First-principles data

At the DFT-HSE06 level, stannite copper cadmium germanium selenide (I-42m, tetragonal) (-0.8% [100] uniaxial strain) shows a calculated smallest valence-to-conduction band gap at the same k-point of 0.888 eV. In the lab, unstrained Cu2CdGeSe4 (I-42m) shows a band gap of 1.29 eV (300 K).
At the DD-r²SCANH+SOC level, trigonal BiSF (P3m1, trigonal) shows a calculated smallest valence-to-conduction band gap at the same k-point of 1.789 eV.